DFT results

| crystal | symmetry | system | method | remark | result | lab value |
|---|---|---|---|---|---|---|
| hexagonal InGaS2 | P-6m2 | -1.5% axial strain in the [0001] direction | r2SCAN+D3(BJ) | - | theoretical smallest direct gap 1.355 eV | - |
| delta-ZrH2 | Fm-3m | - | CHGNet 0.3.0 (machine-learned potential) | - | lowest optical phonon at the zone centre (negative if imaginary) 810.2 cm⁻¹ | - |
| orthorhombic CuSbS2 | Pnma | - | PBE+D3(BJ) | - | lattice constant a 6.020 Å; lattice constant b 3.768 Å; lattice constant c 14.21 Å; density 5.139 g/cm³; mean distance to the nearest neighbour 2.331 Å | a = 6.021, b = 3.802, c = 14.501 Å (orthorhombic chalcostibite, powder XRD, on the paper's own axes), density = 4.959 g/cm³ (chalcostibite, natural mineral, specific gravity) |
| orthorhombic TaNbN2 | Imm2 | - | GGA-PBE | - | bulk modulus 325 GPa | - |
| rhombohedral Ga3AlAs4 | R3m | +4.5% axial strain in the [1-100] direction | GFN1-xTB (tight binding) | - | energy relative to the unstrained cell 11.11 meV/atom; uniaxial stress, positive in tension 3.380 GPa | - |
| monoclinic GeSiN2O | P2_1 | -2% axial strain in the [010] direction | PET-OMAD-S (machine-learned potential) | - | volume 13 Å³/atom | - |
| trigonal H2CoO2 | P-3m1 | +0.8% (0001) biaxial strain | optB88-vdW | - | spin polarisation near the Fermi level -99.92 %; largest spin moment on one atom 2.617 μB; energy relative to the unstrained cell 0.926 meV/atom; mean in-plane stress, positive in tension 1.293 GPa | - |
| cubic NbV | Pm-3m | in the NbW lattice | rSCAN | doubtful | largest spin moment on one atom 1.220 μB | - |
| monoclinic AgInCuSn | Pm | +1.2% (001) biaxial strain | PET-MAD-S 1.6 (machine-learned potential) | - | volume 20 Å³/atom | - |
| hexagonal MoCrC2 | P6_3/mmc | - | r²SCAN | doubtful: the average over energy may be far from the value at the Fermi level itself, and can even change the other way | density of states within about 0.2 eV of the Fermi level 0.298 states/eV per atom | - |
| antifluorite Li2Se | - | +1.5% (110) biaxial strain | SevenNet-l3i5 (machine-learned potential) | - | volume 19 Å³/atom | unstrained Li2Se (Fm-3m): volume = 18.05 Å³/atom (diffraction) |
| rhombohedral Al3GaO6 | R3 | - | GGA-PBEsol | - | mean electron mass 0.38 m_e | - |
| tetragonal HfTiZr2O8 | I-42m | - | PET-OMat-S (machine-learned potential) | - | volume 11 Å³/atom | - |
| monoclinic MgCd4ZnTe6 | Cm | - | r²SCAN | - | mean electron mass 0.11 m_e | - |
| Hf3ZrO8 | I-42m | -1% uniaxial strain along [001] | GGA-PBEsol | - | energy relative to the unstrained cell 1.279 meV/atom; uniaxial stress, positive in tension -3.357 GPa | - |
| tetragonal BaSrZr2O6 | P4/mmm | +1.2% (001) biaxial strain | GLLB-SC | - | mean electron mass 0.61 m_e | - |
| AlSi2NbO8 | I-4m2 | - | MACE-MPA-0 (machine-learned potential) | - | volume 10 Å³/atom | - |
| Pb2HfTiO6 | P4/mmm | - | GGA-PBEsol | - | theoretical smallest direct gap 1.645 eV | - |
| 3C-SiC | F-43m | -3% uniaxial strain along [110] | GFN1-xTB (tight binding) | - | energy relative to the unstrained cell 11.56 meV/atom; uniaxial stress, positive in tension -11.03 GPa | - |
| Sr2NiGaO5 | Ima2 | - | PBE+U | - | energy of formation -2.4 eV/atom | - |
| trigonal Ga2CS | P3m1 | +2% (0001) biaxial strain | HSE06@PBE | - | theoretical smallest direct gap 1.742 eV | - |
| orthorhombic Fe4Co3Pt | Cmmm | - | GGA-PBEsol | - | density of states within about 0.2 eV of the Fermi level 1.022 states/eV per atom; spin polarisation near the Fermi level -70.14 %; largest spin moment on one atom 2.816 μB | - |
| Cs3Cl2Br | Immm | - | PET-OMat-S+D3(BJ) (machine-learned potential) | without LO-TO splitting | top optical phonon 115 cm-1 | - |
| tetragonal NaGa4 | I4/mmm | -2.4% (001) biaxial strain | r²SCAN | - | volume 19 Å³/atom | unstrained NaGa4 (I4/mmm): volume = 20.17 Å³/atom (diffraction) |